Task: estimate the DFT-HSE06 result for the (100) facet of barium magnesium oxide BaMgO2 (P4/nmm, #129) (7.8 Å film).
Answer: E_vac − E_VBM 4.78 eV

Q: What does DFT-r2SCAN give for the (11-20) surface of 15R-ZnS (R3m) (5.7 Å film)?
A: The E_vac − E_VBM is 6.38 eV.
Measurements on ZnS (phase not stated) find an ionisation energy of 7.5 eV (photothreshold).

Q: What does HSE06@PBE give for the (100) surface of ZrSe2 (Pca21) (6.7 Å film)?
A: The E_vac − E_VBM is 4.70 eV.
When ZrSe2 (P-3m1) is measured, the ionisation energy is 6.12 eV (single crystal, (001) face, photoemission).

Q: What does DFT (LDA) give for the (11-20) facet of potassium zinc phosphide KZnP (P63/mmc, #194) (10.1 Å film)?
A: The E_vac − E_VBM is 4.18 eV.

Q: What does DFT-HSE06 give for the (010) facet of silver cadmium bismuth oxide Ag3Cd2BiO6 (C2/m, #12) (15.2 Å film) (remark: doubtful: this k-mesh is coarse for a metal)?
A: The E_vac − E_VBM is 5.71 eV.

Task: estimate the r²SCAN+D3(BJ)-ATM result for the (100) facet of potassium silver selenide KAgSe (P4/nmm, #129) (8.9 Å film).
Answer: E_vac − E_VBM 3.52 eV

Task: estimate the DFT (LDA) result for the (010) surface of SrS2 (C2/c) (11.2 Å film).
Answer: E_vac − E_VBM 4.43 eV

Q: What does DFT-PBEsol give for Cs2SnBrI3(100) surface (Immm, #71) (8.6 Å film)?
A: The E_vac − E_VBM is 4.50 eV.

Q: What does DFT-r2SCAN give for the (100) facet of thallium indium fluoride TlInF3 (I4/mmm, #139) (4.3 Å film)?
A: The E_vac − E_VBM is 6.70 eV.

Q: What does r²SCAN+D3(BJ) give for a sheet of TaTe4I (P-1) (2 layers)?
A: The E_vac − E_VBM is 5.25 eV.

Task: estimate the TASK result for the (101) surface of Au2ZnAt4 (I-42m) (17.1 Å film).
Answer: E_vac − E_VBM 5.13 eV

Task: estimate the DFT-HSE06 result for the (010) facet of copper tin sulfide Cu2SnS3 (Imm2, #44) (17.1 Å film).
Answer: E_vac − E_VBM 5.38 eV
In experiments on Cu2SnS3 (Cc), the ionisation energy is 5.18 eV (powder, photoemission yield spectroscopy).

Task: estimate the optPBE-vdW result for a slab model of the (11-20) surface of magnesium zinc telluride MgZn3Te4 (about 11 Å thick, with Se for the outermost Te).
Answer: E_vac − E_VBM 5.54 eV

Q: What does DFT-HSE06 give for the (110) facet of francium thallium aluminum fluoride Fr2TlAlF6 (Fm-3m, #225) (6.4 Å film)?
A: The E_vac − E_VBM is 7.51 eV.

Q: What does MGGAC give for the (001) facet of cadmium telluride CdTe (Pnma, #62) (11.5 Å film)?
A: The E_vac − E_VBM is 6.07 eV.
In experiments on CdTe (phase not stated), the ionisation energy is 5.78 eV (p-type, quoted as hole affinity).

Task: estimate the HISS result for the (11-20) facet of strontium silver telluride SrAg2Te2 (P-3m1, #164) (11.6 Å film).
Answer: E_vac − E_VBM 5.03 eV